Calculated properties

Formula	Space group	Method	Remark	Result	expt.
Zr₈Nb₈SnSb₇	P4mm, No. 99	r²SCAN	-	bulk modulus 134 GPa	-
BiAl(AsO3)(BO3)	P1	r²SCAN	-	electronic permittivity by r2SCAN 3.31	-
Cs₅Ga₂Al₃Te₁₀	I4/mcm, No. 140	r2SCAN+rVV10	-	density 4.91 g/cm³; energy above competing phases 26 meV/atom; cohesive energy 3.24 eV/atom	-
Cr2Mn7Si2B9	Cmcm	r²SCAN	-	volume 8.8 Å³ per atom	-
SrSc₃S₄	R3̄m, No. 166	r²SCAN	-	surface energy of the lowest termination of the easiest face 0.54 J/m²; work function of the lowest termination of the easiest face 2.23 eV	-
(100)-oriented Ag₃TaTe₄ surface	I4̄2m, No. 121	r²SCAN	-	surface energy 0.09 J/m²	-
(112̄3)-oriented ScAuGe surface	P6₃mc, No. 186	r²SCAN	-	surface energy 1.35 J/m²	-
Ti₂TaC₂Bi	P6₃/mmc, No. 194	r²SCAN	-	shear modulus 79 GPa; Young's modulus 203 GPa	-
(010)-oriented Sc₅Ge₄ surface	Pnma, No. 62	r²SCAN	-	surface energy 1.22 J/m²	-
Sr₄La₂Bi₂Mg₃NiTa₄O₂₄	P1̄, No. 2	r²SCAN	the magnetic order is undecided	lead of parallel spins over the best other order 0.0 meV per magnetic atom	-
LaFe₄Sb₁₂	Im3̄, No. 204	r²SCAN	-	calculated band gap 0.00 eV	band gap 0 eV (a metal, no gap)
TeSO₆	P1̄, No. 2	r2SCAN+D4	-	volume 12.8 Å³ per atom	-
KMo₂O₅	P2/m, No. 10	r²SCAN	-	density 5.49 g/cm³; energy above competing phases 45 meV/atom; cohesive energy 5.43 eV/atom; states at Fermi level 0.22 per eV per atom	-
Co₅PtAu₆O₁₂	P3̄1m, No. 162	r2SCAN+U	-	net magnetic moment 0.46 μB per atom	-
BaPdCl₆	R3̄, No. 148	r²SCAN	-	net magnetic moment 0.00 μB per atom	-
Mg₄ZnSe₅	I4̄, No. 82	r2SCAN+rVV10	-	volume 25.3 Å³ per atom	-